Simulation summary

GGA-PBE gives Mn2VPO7 (Cm) a largest on-site spin moment of 3.900 μ_B and an alloy formation enthalpy from the C2/m parent compounds Mn$_2$V$_2$O$_7$ and Mn$_2$P$_2$O$_7$ of -16.32 meV per atom.

rev-vdW-DF2 predicts that a 2D form of PbNiI$_4$ (C2/m) (1 layer) has a largest on-site spin moment of 1.253 μ_B.

r²SCAN predicts that the (100) surface of WTiO4 (Imm2) (6.0 Å film) has a largest on-site spin moment of 0.937 μ_B.

Experiment gives unstrained CoF2 (rutile, P42/mnm) an ordered moment of 2.57 μB (powder, for Co, neutron diffraction). r²SCAN predicts that rutile CoF$_2$ (under -1.6% of biaxial strain in the (001) plane) has a largest on-site spin moment of 2.590 μ_B.